Task: estimate the PBE+D3(BJ) result for a nanosheet of TaSSe (space group P21/m, #11) (2-layer).
Answer: work function 4.9 eV

Q: What does SevenNet-0+D3(BJ) (machine-learned potential) give for the trigonal tellurium(0001) surface (space group P3121, #152) (9.9 Å slab) (remark: doubtful)?
A: The γ_surf is 0.4 J m-2.

Task: estimate the PBE+D3(BJ) result for Te-site S (S_Te) in Sb3TeSe2 (space group P-3m1, #164) (site fraction 1/8).
Answer: substitution energy -0.2 eV

Q: What does DFT (PBEsol) give for the (010) facet of Na2PbO2 (sodium plumbite) (space group P212121, #19) (10.1 Å slab)?
A: The mean nearest-neighbor separation is 2.219 Å, the extent of the slab's atomic coordinates along the surface normal is 9.745 Å and the minimum interatomic distance is 2.167 Å.

Task: estimate the DFT (PBEsol) result for a neutral Si vacancy (V_Si) (site 6 of 7) in SnGe4Si7 (space group P1, #1) (vs. pure elements, 24 atoms/cell) (remark: doubtful: it includes the strain energy of another functional's geometry).
Answer: defect formation energy 1.7 eV

Task: estimate the DFT (r2SCAN) result for a neutral V vacancy (site 2 of 2) in YInV2O8 (space group I-4) (24-atom cell).
Answer: net spin magnetisation per cell 5 μ_B

Q: What does GW (G0W0 from PBE) give for AlInP2 (space group P-4m2, #115)?
A: The calculated energy gap is 2.1 eV.
Experiment gives Al0.5In0.5P (alloy, F-43m) a smallest direct gap of 2.69 eV (film, 5 K).

Task: estimate the PBE+D3(BJ) result for a sheet of Sb2STe2 (space group R3m) (2 layers).
Answer: mean nearest-neighbor separation 2.899 Å, distance between the outermost atomic planes 16.83 Å and average interlayer spacing 9.690 Å

Task: estimate the DFT (PBE) result for Si-site Al (Al_Si) (10-fold site) in PtNi3Ge2Si2 (space group P4mm, #99) (12.5% Al doping, -1% biaxial strain in the (001) plane).
Answer: cell length a 3.276 Å, c lattice constant 9.901 Å, mean dopant–neighbour distance over the 10 closest atoms 2.631 Å and volume change per atom 0.321 %

Q: What does PBE+D3(BJ) give for a neutral Ge vacancy (V_Ge) (4-fold site) in Ge5SiN8 (space group F-43m, #216) (28-atom supercell)?
A: The calculated maximum bandgap in the neighbourhood of the Fermi energy is 1.653 eV and the calculated HOMO-LUMO gap is 0.000 eV.

Q: What does MACE-MPA-0 (machine-learned potential) give for Pb4SOSeTe (space group P2/m, #10) (remark: doubtful: the cell and its end members may not have kept one structure)?
A: The mixing enthalpy with respect to P2/m Pb4S2SeTe and P2/m Pb4O2SeTe is 36.51 meV per atom.

Q: What does DFT (PBEsol) give for the (11-20) surface of AgInTe2 (space group R3m) (9.2 Å film)?
A: The calculated minimum direct band gap is 0.676 eV.
In the lab, bulk AgInTe2 (I-42d) shows a smallest direct gap of 1.12 eV (300 K, absorption).